PBE predicts that ordered Hf0.5Zr0.5W2 (space group F-43m, cubic) (+4.5% equibiaxial strain in (001)) has an atomic volume of 19.4 A^3/atom.
PET-OMat-S (machine-learned potential) predicts that Al3Ti (space group Pmm2, orthorhombic) has an E_f of -0.24 eV/atom. In experiments on Al3Ti (I4/mmm), the formation enthalpy is -145.2 kJ/mol (from fcc Al and alpha-Ti).
LDA gives ordered Sn0.5Si0.5O2 (space group Cmmm, orthorhombic) (keeping the TiSiO4 lattice) a static dielectric constant ε0 of 10.3.
SevenNet-0 (machine-learned potential) predicts that Cu2NiTi (space group F-43m, cubic) has a lowest optical phonon frequency at Γ (imaginary shown as negative) of 127.3 1/cm.
r²SCAN+rVV10 predicts that GaGeSbSe4 (space group I-4m2, tetragonal) has a density of electronic states g(E) within roughly 0.2 eV on either side of the Fermi level of 0.248 states/eV per atom.
PBEsol gives ClLi (space group P6_3mc, hexagonal) a theoretical direct band gap of 5.850 eV. As measured, ClLi (rock salt, Fm-3m) has a band gap of 9.4 eV (mostly low-temperature values).
PBE+D3(BJ) gives CuPt-ordered InP0.5As0.5 (uniaxial strain ∥ [0001]: -1%) a lowest optical phonon frequency at Γ (imaginary shown as negative) of 42.00 1/cm.
PBEsol gives a 2D sheet of ordered HfS0.5Se1.5 an average nearest-neighbor distance ⟨dNN⟩ of 2.587 angstrom, a geometric thickness (center to center of the outermost atoms) of 3.181 angstrom, an a-axis length of 3.678 angstrom, a lattice constant b of 6.365 angstrom and an average distance from the Hf site to its 6 nearest neighbors of 2.622 angstrom.
PBEsol predicts that Ga3In3LuMg (space group P-4m2, tetragonal) has an a-axis length of 4.413 angstrom, a c lattice constant of 8.500 angstrom, a D_calc of 7.553 g/cm3 and an average nearest-neighbor distance ⟨dNN⟩ of 3.021 angstrom.
r²SCAN predicts that GaInSe3 (space group P6_3/mmc, hexagonal) (keeping the InGaS3 lattice) has an average nearest-neighbor distance ⟨dNN⟩ of 2.451 angstrom and an average first-shell bond length around the Se site of 2.538 angstrom.
PET-OMAD-S (machine-learned potential) gives InN6Sc4Y (space group Cm, monoclinic) an E_f of -1.65 eV/atom.
PBEsol gives Cu8O3S (space group P-42m, tetragonal) (uniaxial ε_[110] = +2%, ε⊥ = 0) an average nearest-neighbor distance ⟨dNN⟩ of 1.868 angstrom, a minimum first-shell coordination distance d_min of Cu of 1.841 angstrom and a distance from Cu to its farthest first-shell neighbor of 1.853 angstrom.
SevenNet-l3i5 (machine-learned potential) predicts that CoCu8Ni3 (space group Pm-3m, cubic) (-2.4% equibiaxial strain in (110)) has an atomic volume of 13.4 A^3/atom.
PBEsol predicts that tetragonal O3PbTi (space group P4mm, tetragonal) (remark: without LO-TO splitting) has a highest Γ-point phonon frequency of 656 1/cm. In the lab, it shows a highest zone-centre phonon of 794 cm⁻¹ (tetragonal, single crystal, A1(LO3) mode, Raman).
r²SCAN gives Cu (space group Fm-3m, cubic) a C44 of 91.70 GPa, a polycrystalline Poisson's ratio ν (Hill average) of 0.343, a speed of sound (longitudinal, polycrystalline) of 5.102 km/s, a S-wave velocity of the polycrystalline material of 2.494 km/s and a θD^el of 369.8 K. In the lab, it shows a C44 of 75.3 GPa (fcc), a Poisson's ratio of 0.33 (polycrystal, cast), a longitudinal speed of sound of 4700 m/s (mean value), a transverse speed of sound of 2325 m/s (fcc) and a Debye temperature of 310 K (fcc, 298 K).
r²SCAN gives CsCl-type RhY (P = 4 GPa) an atomic volume of 19.3 A^3/atom. Experiment gives RhY (Pm-3m) at ambient pressure a volume of 19.77 Å³/atom (diffraction).
HSE06@PBE predicts that STeW (space group R3m, rhombohedral) (P = 2 GPa) has a theoretical band gap of 0.82 eV.
PBE gives AlInN4Sc2 (space group Cm, monoclinic) an a-axis length of 10.50 angstrom, a lattice constant b of 3.163 angstrom, a c lattice constant of 5.460 angstrom, a D_calc of 5.342 g/cm3, an average nearest-neighbor distance ⟨dNN⟩ of 2.173 angstrom and a conventional-cell β of 99.49 degrees.
PET-OMAD-S (machine-learned potential) gives InN4ScY2 (space group Cm, monoclinic) (-2% equibiaxial strain in (001)) an E(ε) − E(0) of 11.69 meV atom⁻¹ and an average in-plane stress (σxx + σyy)/2 (tensile > 0) of -7.407 GPa.
PBE predicts that wurtzite GaN (space group P6_3mc, hexagonal) (+1.5% equibiaxial strain in (0001)) has an atomic volume of 12.0 A^3/atom. When unstrained GaN (P63mc) is measured, the volume is 11.52 Å³/atom (diffraction).
PBE+U gives Co3Fe8O16Zn (space group P-4m2, tetragonal) an atomic volume of 11.1 A^3/atom.
HSEsol predicts that Sn5STe4 (space group I4/mmm) (at 1.5 GPa) (remark: doubtful: the step to a band edge, which was taken from another method's bands, may not hold here) has a theoretical band gap of 0.00 eV.
PBE+D3(BJ) gives 2H-WSSe (space group P63mc) (+3.6% shear strain between [0001] and [11-20]) a theoretical direct band gap of 1.718 eV. Measurements on WSSe (alloy, P63/mmc) find an optical gap of 1.77 eV (1 layer, micro-photoluminescence peak).
PBE+D3(BJ) predicts that ordered Ge1.5Si1.5N4 (space group P-6, hexagonal) (remark: doubtful) has a harmonic mean of the directional hole effective masses of 5.141 m_e.